formula; symmetry; system; functional; remark; result; experiment
TiNbGaAl; Pmmm; -1% biaxial strain in the (100) plane; DFT-r2SCAN; -; "longest Al–neighbour distance in the first coordination sphere 2.832 Å; strain component in the direction normal to (100) 1.337 %"; -
InScTe; P4/nmm; -; DFT-PBEsol; -; "density of states within about 0.4 eV of the Fermi energy 0.757 states/eV per atom; maximum zone-centre vibrational frequency of the computational cell 254.1 1/cm"; -
In3GaP3As; R3m; -; SevenNet-0 (machine-learned potential); -; lowest zone-center optical phonon frequency (negative if imaginary) 36.15 1/cm; -
MgCd3S2Se2; R3m; +2% (0001) biaxial strain; DFT-HSE06; -; calculated band gap 1.06 eV; -
ZnCd3STe3; R3m; -; DFT-HSE06; -; electron effective mass 0.13 m_0; -
Y3IrZn2; P4/mmm; -; BEEF-vdW; -; density of states within about 0.2 eV of the Fermi energy 0.718 states/eV per atom; -
Ca2GaSi3; Pmm2; -; r2SCAN+SOC; -; enthalpy of formation -0.44 eV per atom; -
Cd2ICl3; Cm; -; vdW-DF3-opt1; -; enthalpy of formation -1.14 eV per atom; -
Zn2Si; Fm-3m; -; DFT (LDA); -; enthalpy of formation 0.12 eV per atom; -
GaInSSe; R3m; -; DFT-r2SCAN; doubtful: the cell's symmetry or starting geometry may have kept it from a lower structure; enthalpy of formation -0.47 eV per atom; -
NiPd5GeSi2; Amm2; -; MACE-MPA-0 (machine-learned potential); -; "G_VRH 42.89 GPa; Hill Young's modulus EH 118.0 GPa; Hill-averaged Poisson ratio 0.376; longitudinal wave velocity of the polycrystalline aggregate 4.820 km/s; transverse wave speed cT in a polycrystalline solid 2.150 km/s; Debye temperature from elastic constants 297.5 K"; -
Y2TeSeF2; C2/m; -; EV93; doubtful; electron effective mass 0.49 m_0; -
AgCuIn2Te4; I-4; under 4 GPa pressure; DFT-r2SCAN; without LO-TO splitting; top zone-centre optical mode 193 1/cm; -
Zn4S3Se; P-4m2; under 16 GPa pressure; DD-r2SCANH; -; calculated minimum direct energy gap 4.107 eV; -
CdZn3SSe3; Cm; -; r2SCAN50+SOC; -; average volume per atom 23.1 A^3/atom; -
HfPdGe; F-43m; -; DFT-r2SCAN; -; electron effective mass 0.66 m_0; -
BaMg2AsSb; P3m1; -; evGW0@r2SCAN; -; calculated band gap 1.65 eV; -
Nb5Pd; Cmmm; -1% (010) biaxial strain; optPBE-vdW; -; calculated band gap 0.00 eV; -
Fe2Ni3Cu; P4/mmm; -; EAM (force field); without LO-TO splitting; top zone-centre optical mode 300 1/cm; -
K3NaS2; P-4m2; -; DFT-r2SCAN; -; enthalpy of formation -1.23 eV per atom; -
KLaGeF6; P3; -; PET-MAD-S 1.6 (machine-learned potential); -; compression modulus 42 GPa; -
PdAgZnIn; F-43m; -; HSE12; -; "density of states within about 0.2 eV of the Fermi energy 0.228 states/eV per atom; average vF 15.30 10⁵ m/s; G_VRH 27.11 GPa; Hill Young's modulus EH 75.28 GPa; single-crystal elastic constant C11 125.3 GPa; single-crystal elastic constant C12 106.2 GPa"; -
Ti3AuN; Pm-3m; +3% (001) biaxial strain; r2SCAN+D3(BJ)-ATM; -; average volume per atom 14.4 A^3/atom; -
NbCoIrSi2; I-4m2; -; DFT-HSE06; -; average volume per atom 13.7 A^3/atom; -
RbYS2; P63/mmc; +2.25% equibiaxial strain in (10-10), other strain components zero; DFT-PBEsol; -; lowest zone-center optical phonon frequency (negative if imaginary) 41.35 1/cm; -
DyRuAsO; P4/nmm; -; DFT-r2SCAN; -; "density of states within about 0.2 eV of the Fermi energy 0.951 states/eV per atom; spin polarization near the Fermi level -74.63 %; maximum local spin moment 4.748 μB"; DyRuAsO (Pmmn): ordered moment = 7.6 μB (for Dy, give or take 0.1, at 1.5 K, by neutron diffraction, on a polycrystal)
cristobalite-type GeO2; P41212; -; DFT-HSE06; -; calculated minimum direct energy gap 5.467 eV; GeO2 (rutile, P42/mnm): band gap = 4.68 eV
Ga3PSb2; Imm2; -; DFT-PBEsol; -; average volume per atom 25.4 A^3/atom; -
GaScIn2N4; I4/mmm; under 8 GPa pressure; DFT-HSE06; without LO-TO splitting; top zone-centre optical mode 636 1/cm; -
GdScO3; Pnma; uniaxial strain ε = +3% along [100]; B1WC; -; maximum local spin moment 6.834 μB; -
Zr2V2W3; R-3m; -; SevenNet-0 (machine-learned potential); -; lowest zone-center optical phonon frequency (negative if imaginary) 64.47 1/cm; -
CoPdSi4; R-3m; -; HSEsol+SOC; -; average volume per atom 13.6 A^3/atom; -